r2SCAN gives orthorhombic Hf2GeSi3 (space group #38) an atomic volume of 17 Å³/atom.
r2SCAN predicts that the (1-11) surface of Ag4CuCd7In4Se15At (space group P1) has a γ_surf of 0.4 J/m2.
r2SCAN predicts that the (201) face of monoclinic Li3Ca2PN4 (space group #11) has a γ_surf of 0.9 J/m2.
r2SCAN predicts that stibiotantalite (TaSbO4) has a theoretical Eg^dir of 3.48 eV. As measured, it has a band gap of 3.7 eV (powder, diffuse reflectance).
HSE06 predicts that orthorhombic BaCuScS3 (space group #63) has a theoretical energy gap of 1.8 eV. In experiments on it, the band gap is 2.06 eV (powder, diffuse reflection spectroscopy).
r2SCAN+rVV10 predicts that AlTeF7 (space group C2/m) has a theoretical Eg^dir of 6.07 eV.
an estimate of Ce³⁺'s light (r2SCAN+U ΔSCF and a learned potential's force constants) gives orthorhombic Rb4Gd2MgHfO8 (space group #63) a predicted Stokes shift ΔS of the Ce³⁺ activator of 0.32 eV and an estimated spectral width of each of the two luminescence bands of trivalent cerium at 300 K of 245 meV.
vdW-DF-cx gives TaSeI (space group C2/m) an atomic volume of 25 Å³/atom.
r2SCAN predicts that orthorhombic Cs2LaSmS4 (space group #51) has a calculated density of 4.49 g cm⁻³ and a formation energy with respect to competing phases of 2 meV atom⁻¹.
r2SCAN+U+rVV10 gives tetragonal Y2Mo2O7 (space group #88) a theoretical energy gap of 0.8 eV.
r2SCAN predicts that the (100) face of tetragonal Sc2ZrWOs4 (space group #123) has a γ_surf of 2.7 J/m2.
r2SCAN+rVV10 gives Rb3Mg2BrCl6 (space group I4/mmm) a bulk modulus B0 of 29 GPa.